Calculated properties

## Hg2AuSbF6 in P-31m, #162
r2SCAN+rVV10 results
plasma energy (minimum over polarisation directions): 0.09 eV
solar-weighted absorptance of a planar surface: 40 %
negative of the ratio of the real to the imaginary part of the permittivity at 633 nm: 6.92
reflectance R at λ = 633 nm: 65 %

## SrCa7Pd2 in Fm-3m, #225
DFT-r2SCAN results
energy width ΔE of the transparent range above the lowest plasmon resonance: 0.00 eV
spectral bandwidth of optical hyperbolicity: 0.00 eV
CIE 1976 a,b chroma: 12
L*: 88
color coordinate a*: -5
b* component in CIE L*a*b* color space: 10

## samarium orthovanadate (SmVO4) in I41/a, #88
DFT-r2SCAN results
high-frequency relative permittivity: 4.56
lowest optic-mode frequency ω_opt,min: 116 cm-1
highest zone-centre vibrational frequency including the LO shift: 920 cm-1
spectral width with ε′ < 0 between 770 and 1250 cm⁻¹: 113 cm-1

## AgCd2InS4 in Pmn21, #31
DFT-r2SCAN results
calculated VBM–CBM gap: 1.25 eV

## TiAsTe in Immm
DFT-r2SCAN results
net spin moment: 0.00 Bohr magnetons per atom

## MgAl2Te2Se2 in R-3m, #166
r2SCAN+rVV10, averaged at 300 K results
mean hole effective mass mh*: 2.11 m_0

## rhombohedral caesium germanium bromide in R3m, #160
r2SCAN+rVV10 results
remark: without LO-TO splitting
highest optical phonon frequency at Γ: 156 cm-1
experiment: highest zone-centre phonon 160 cm⁻¹ (powder, unpolarised Raman)

## NbI2Cl3 in P-1, #2
r2SCAN+rVV10 results
heat of formation: -1.15 eV atom⁻¹

## Ga3Al2SbAs4 in Cm
an optimally tuned hybrid (PBE-based, with a spin-orbit correction) results
calculated lowest direct band gap minus fundamental band gap from the optimally tuned hybrid: 0.00 eV

## YAsSe in Pnma
DFT-r2SCAN results
D_calc: 5.99 g cm⁻³
energy above the convex hull of competing phases: -35 meV per atom
E_coh: 4.83 eV atom⁻¹
N(EF): 0.00 per eV per atom

## AcBO3 in P63mc, #186
DFT-HSE06 results
calculated Eg (direct): 6.00 eV

## defect chalcopyrite HgAl2Te4
DFT-r2SCAN results
high-frequency relative permittivity: 8.29

## HfZrN2Se in P-3m1, temperature: 300
Boltzmann equation in r2SCAN results
orientation-averaged phonon thermal conductivity at 300 K from r²SCAN Boltzmann transport calculations: 12.78 W m⁻¹ K⁻¹
r2SCAN average phonon linewidth-to-frequency ratio at 300 K: 0.7 %
relative coherence contribution to the lattice thermal conductivity at 300 K (BTE, r2SCAN): 2 %

## RbICl2 in Pa-3
r2SCAN+rVV10 results
V/N: 34.1 A^3/atom

## Cs3Tl5 in C2/c, #15
DFT-r2SCAN results
net spin moment: 0.00 Bohr magnetons per atom

## CuAsP in P21/c
DFT-HSE06 results
calculated Eg (direct): 1.26 eV

## CaTaN2 in P63/mmc, #194
DFT-r2SCAN results
V/N: 12.0 A^3/atom

## RaBa3Ta2O9 in P63/m, #176
r2SCAN+rVV10 results
heat of formation: -3.26 eV atom⁻¹

## KAsF6 in R-3
r2SCAN+rVV10 results
lowest zone-center optical phonon frequency: 60 cm-1
highest zone-centre vibrational frequency including the LO shift: 743 cm-1

## RbLiCl2 in Cmcm, #63
DFT-r2SCAN results
D_calc: 2.53 g cm⁻³
energy above the convex hull of competing phases: -4 meV per atom
E_coh: 3.39 eV atom⁻¹

## SbAsO4 in P21/m, #11
DFT-HSE06 results
calculated Eg (direct): 4.93 eV

## LuRuC in P42/mmc, #131
r2SCAN+rVV10 results
spin polarization of the current (negative for minority spin): 2 %
RMS Fermi velocity vF,rms: 5.49 10⁵ m/s
lowest intraband plasma frequency over all polarization directions: 3.46 eV
ρλ product: 12.2 10⁻¹⁶ Ω m²
resistivity × electron MFP, best axis: 9.9 10⁻¹⁶ Ω m²
resistivity scaling figure of merit ρ0 × λ (worst axis): 22.8 10⁻¹⁶ Ω m²

## NaAu4Hg in F-43m
anisotropic Eliashberg theory in r2SCAN results
superconducting transition temperature from anisotropic Eliashberg theory with the r2SCAN functional: 0.4 K

## AgBiSBr2 in Cmcm, #63
DFT-HSE06 results
calculated VBM–CBM gap: 1.34 eV

## ZnPaSbO6 in P312
DFT-r2SCAN results
V/N: 12.5 A^3/atom

## W2TcAsSe5 in Cm, #8
optB86b-vdW results
D_calc: 8.51 g cm⁻³

## KP2 in Cmcm, #63
r2SCAN+rVV10 results
V/N: 29.5 A^3/atom

## (HF)3(NF3) in P1, #1, gap: HSE06
the Bethe-Salpeter equation (on r2SCAN's bands) results
Eb^BSE (lowest singlet exciton): 5.502 eV
energy offset ΔE of the lowest optically bright exciton from the lowest singlet state: 0.000 meV
total oscillator strength of the first bright excitonic transition: 0.28 per nm³
lowest bright exciton oscillator strength for optimally polarised light: 0.8 per nm³
energy of the lowest singlet exciton relative to the lowest triplet: 1857.6 meV

## Ca3Ag7Ga2 in C2/m, #12, nonmagnetic calculation
DFT-r2SCAN results
V/N: 20.6 A^3/atom

## La2YGa in P4/mmm
r2SCAN+rVV10 results
V/N: 28.2 A^3/atom

## trirutile-type magnesium bismuthate
DFT-r2SCAN results
heat of formation: -1.39 eV atom⁻¹

## NaRaF3 in R-3c, #167
r2SCAN+rVV10 results
lowest zone-center optical phonon frequency: -15 cm-1
highest zone-centre vibrational frequency including the LO shift: 443 cm-1